Calculated properties

Within PET-OMat-S (machine-learned potential), cubic Zn₄CuFe₃ (#229) (remark: not the ground state) is found to have a highest zone-center phonon frequency of the computed cell of 266.9 cm^-1.
Within PBE, rhombohedral Ga₂Cd₃O₆ (#160) is found to have an E_form of -1.4 eV/atom.
Sc3InN4 (P21/m) (-0.75% uniaxial strain along [100]) was studied in SevenNet-l3i5+D3(BJ) (machine-learned potential), where its energy relative to the unstrained structure equals 0.599 meV per atom and its σ_uniaxial (tensile > 0) equals -2.215 GPa.
Within r2SCAN, wurtzite CdS (P63mc) is found to have a calculated VBM–CBM gap of 1.6 eV. Experimentally, CdS (P63mc) has a band gap of 2.42 eV (bulk).
Within RPBE, brookite TiO₂ (#61) (under biaxial strain of +1% in the (001) plane) is found to have an effective mass of electrons of 1.71 mₑ. As measured, unstrained TiO2 (anatase, I41/amd) has an electron mass of 1 m_e (approximate).
beta-Si3N4 (P63/m) (started as P63/m) was studied in vdW-DF-C09, where its calculated minimum vertical band gap equals 4.281 eV. Experimentally, Si3N4 (Fd-3m) has a band gap of 5.05 eV.
Within SevenNet-l3i5 (machine-learned potential), cubic TiSrO₃ is found to have an E − E(R3m) of 1.38 meV per atom.
LiTaO3 (Cmcm) was studied in PBEsol, where its E_form equals -2.6 eV/atom. Experimentally, LiTaO3 (rhombohedral, R3c) has a formation enthalpy of -1416 kJ/mol, or -2.935 eV/atom (powder, 298 K, oxide melt solution calorimetry with thermochemical cycle).
Within HSE06, trigonal AgLaOS (#156) is found to have a calculated VBM–CBM gap of 1.1 eV.
Within PBEsol+D3, trigonal Al₃PAs₂ (#156) is found to have a hole effective mass (harmonic mean over directions) of 0.282 mₑ.
orthorhombic TaZrGe₂ (#25) (at the lattice parameters of TiTaGe₂) was studied in PW91, where its D(E) averaged from about 0.2 eV below to about 0.2 eV above E_F equals 0.461 states/eV per atom and its average electron speed at the Fermi level equals 5.754 10⁵ m/s.
trigonal NbSSe (#164) was studied in LDA, where its cell volume per atom equals 19 A^3/atom.
rhombohedral GaInS₃ (#161) (under biaxial strain of -1.5% in the (0001) plane) was studied in SevenNet-l3i5+D3(BJ) (machine-learned potential), where its cell volume per atom equals 20 A^3/atom.
Within SevenNet-0 (machine-learned potential), BeAl (P-6m2) (at 6 GPa) is found to have a cell volume per atom of 12 A^3/atom.
Within PBE, monoclinic ZrSi₂O₆ (#5) is found to have a cell volume per atom of 16 A^3/atom.
orthorhombic GeSi₃O₈ (#47) (under 10 GPa pressure) was studied in PBE+D2, where its calculated VBM–CBM gap equals 4.4 eV.